Computed values

In the lab, Ba3S7Zr2 (P42/mnm) shows a band gap of 1.28 eV (single crystal, 295 K, photoluminescence peak). GGA-PBEsol gives Ruddlesden-Popper Ba₃S₇Zr₂ in I4/mmm, tetragonal a calculated bandgap of 0.4 eV. SevenNet-l3i5 (machine-learned potential) gives cubic LaLi₂ in Fd3̄m, cubic a VRH shear modulus G of 3.39 GPa, an E_Hill of 9.70 GPa, a second-order elastic constant C11 of 32.45 GPa, a second-order elastic constant C12 of 19.42 GPa and a second-order elastic constant C44 of 2.12 GPa. GGA-PBE predicts that tetragonal GePb₃ in P4̄m2, tetragonal has a lattice parameter a of 4.740 Å, a mass density of 7.477 g/cc, an average nearest-neighbor distance ⟨dNN⟩ of 2.881 Å, a minimum first-shell coordination distance d_min of Ge of 2.833 Å and a maximum first-shell bond length around germanium of 2.833 Å. Experimentally, In2S3 (tetragonal defect spinel, I41/amd) has a highest zone-centre phonon of 367 cm⁻¹ (Raman scattering). GGA-PBEsol gives rhombohedral indium sulphide in R3̄c, rhombohedral (remark: without LO-TO splitting) a highest optical phonon frequency at Γ of 334 1/cm. GW (G0W0@PBEsol) gives CuPt-ordered Ga₀.₅Al₀.₅As in R3m, rhombohedral a calculated bandgap of 1.4 eV. GW (G0W0@PBE) gives alpha-caustic soda ((001) in-plane biaxial strain of +1.5%) a calculated bandgap of 5.8 eV. Measurements on SiO2 (amorphous) find an electron mass of 0.5 m_e (film, tunnelling effective mass, thermally grown thin oxide, Fowler-Nordheim tunnelling). GGA-PBEsol gives SiO2 in P6322 (-1.2% biaxial strain in the (0001) plane) an electron band mass of 0.56 m_e. PET-OMat-S (machine-learned potential) predicts that K2MnCoF6 in P4/mmm (remark: not the ground state) has a bulk modulus K of 65 GPa. GGA-PBEsol predicts that rhombohedral C₇Ta₃Ti₂V₂ in R3̄m, rhombohedral has a lattice parameter a of 3.058 Å, a unit-cell parameter c of 52.07 Å, a mass density of 9.738 g/cc, an average nearest-neighbor distance ⟨dNN⟩ of 2.146 Å, a minimum first-shell coordination distance d_min of C of 2.103 Å and a maximum first-shell bond length around carbon of 2.195 Å. PBE+D3(BJ) gives trigonal ordered AlSe₀.₇₅S₀.₂₅ in P3m1, trigonal an orientationally averaged effective hole mass (harmonic average) of 0.467 m_e, a VRH shear modulus G of 18.76 GPa, an E_Hill of 46.95 GPa, a second-order elastic constant C11 of 96.69 GPa and a second-order elastic constant C12 of 25.67 GPa. GGA-PBEsol predicts that In3GaN2As2 in P-4m2 (+2% biaxial strain in the (100) plane) has a unit-cell parameter c of 22.40 Å, a mass density of 6.095 g/cc, an average nearest-neighbor distance ⟨dNN⟩ of 2.276 Å, a minimum first-shell coordination distance d_min of N of 2.094 Å, a maximum first-shell bond length around nitrogen of 2.244 Å and an ε⊥ (normal to the (100) plane) of -2.486 %. GGA-PBEsol predicts that hexagonal HfN₂W in P6̄, hexagonal has a DOS near EF (about ±0.4 eV) of 0.159 states/eV per atom, a VRH shear modulus G of 178.9 GPa, an E_Hill of 448.9 GPa, a second-order elastic constant C11 of 516.6 GPa, a second-order elastic constant C12 of 210.9 GPa and a second-order elastic constant C13 of 159.0 GPa.